DFT results

| crystal | space group | case | functional | remark | result | observed |
|---|---|---|---|---|---|---|
| HfPtGe (001) | Pnma | 19.1 Å film | DFT (PBEsol) | - | work function 4.30 eV | - |
| ordered W$_{0.5}$Mo$_{0.5}$Te$_2$ | Cmm2 | ultrathin sheet, 2 layers | rVV10 | - | cleavage energy E$_{cl}$ 0.44 J/m² | - |
| In$_3$Al$_4$P$_2$As$_5$ | Cm | neutral $\mathrm{V_{Al}}$ (site 1 of 4), 42-atom cell | DFT (r2SCAN) | doubtful: the moment doesn't fit the electron count, so bands are partly filled on this k-mesh | computed widest DOS gap near the Fermi level E$_F$ 1.402 eV; computed E$_{LUMO}$ − E$_{HOMO}$ 0.000 eV | - |
| V$_3$W$_3$Mo (010) | P$\bar{1}$ | 12.6 Å film | hybrid DFT (HSE06) | - | work function 4.03 eV | - |
| Ag$_2$Cu$_3$ | P4$_2$/m | $\mathrm{Fe_{Cu}}$ (next to 6 Ag and 6 Cu), 1 in 18 | SevenNet-0 (machine-learned potential) | - | energy of substitution 0.99 eV | - |
| Rb$_2$CdO$_2$ (001) | Pbcn | 9.4 Å film | SevenNet-0 (machine-learned potential) | - | surface energy γ 0.20 J/m² | - |
| PbCd$_5$S$_3$Se$_3$ | Cm | neutral $\mathrm{Li_{i}}$, 36-atom cell, from the pure elements | MACE-MPA-0+D3(BJ) (machine-learned potential) | - | E$_{form}$ -1.23 eV | - |
| Hf$_5$In$_3$ | Cmmm | neutral $\mathrm{V_{In}}$ (next to 8 Hf and 4 In), 32-atom cell, In-rich | r2SCAN+SOC | doubtful: it includes the strain energy of another functional's geometry | E$_{form}$ 2.16 eV | - |
| Nb3WMo6 | P21/m | (100) surface, 15.0 Å film | optB88-vdW | - | computed VBM–CBM gap 0.00 eV | - |
| Ba$_2$SrSTeSe | Pm | - | DFT (PBEsol) | - | mean atomic volume 34.5 Å^3/atom | - |
| La$_3$As$_2$S (100) | Immm | 8.5 Å film | hybrid DFT (HSE06) | - | computed VBM–CBM gap 0.00 eV | - |
| LiBaBi (11$\bar{2}$0) | P6$_3$/mmc | 5.0 Å film | hybrid DFT (HSE06) | - | CBM depth below vacuum 2.07 eV | - |
| ordered In$_{0.25}$Al$_{0.75}$P$_{0.5}$Sb$_{0.5}$ | R3m | - | DFT (PBEsol) | - | minimum optical phonon frequency ω$_{min}$ at the Γ point (imaginary modes negative) 40.38 cm^-1 | - |
| CaSn$_3$Se$_4$ | Cmmm | neutral $\mathrm{Sn_{Se}}$ (next to 1 Ca and 5 Sn), 32-atom cell, from the pure elements | rev-vdW-DF2 | doubtful: it includes the strain energy of another functional's geometry | E$_{form}$ 2.46 eV | - |
| HfTi2AlN | Cmcm | (110) surface, 8.9 Å film | r2SCAN+SOC | - | work function 3.47 eV | - |
| KLuO$_2$ | R$\bar{3}$m | neutral $\mathrm{V_{Lu}}$, 28-atom cell, from the pure elements | DFT (LDA) | doubtful: it includes the strain energy of another functional's geometry | E$_{form}$ 12.81 eV | - |
| In$_2$VO$_5$ | Cmcm | - | r2SCAN+D3(BJ)-ATM | - | mean atomic volume 13.1 Å^3/atom | In2VO5 (Pnma): volume = 11.62 Å³/atom (diffraction) |
| In2ZrI6 | R-3 | sheet, 4 layers | rVV10 | - | computed minimum direct energy gap 1.371 eV | - |
| RbSiH3 | P21/m | (010) surface, 13.4 Å film | TASK | - | CBM depth below vacuum 0.53 eV | - |
| Mn2SnF6 | P-31m | - | DFT (r2SCAN) | doubtful: two programs disagree under PBEsol | hole eff. mass (directional harmonic avg.) 2.599 mₑ | - |
| CsFe$_2$SbP | Cmcm | - | AM05 | - | electronic density of states near the Fermi level (within about 0.4 eV) 0.882 states/eV per atom; spin polarization P close to the Fermi level -53.02 %; highest spin moment of any atom 0.712 μ_B | - |
| In$_3$PSb$_2$ (11$\bar{2}$0) | P$\bar{3}$m1 | 8.0 Å film | DFT (r2SCAN) | - | work function 4.62 eV | - |
| rock-salt cadmium(II) oxide (001) | - | 21.2 Å film | r2SCAN+D4 | - | CBM depth below vacuum 4.84 eV | - |
| CuFeSb | - | (100) film, about 8 Å thick, with Au for the outermost Cu | rVV10 | - | magnetic moment per atom 0.74 μ_B/atom | - |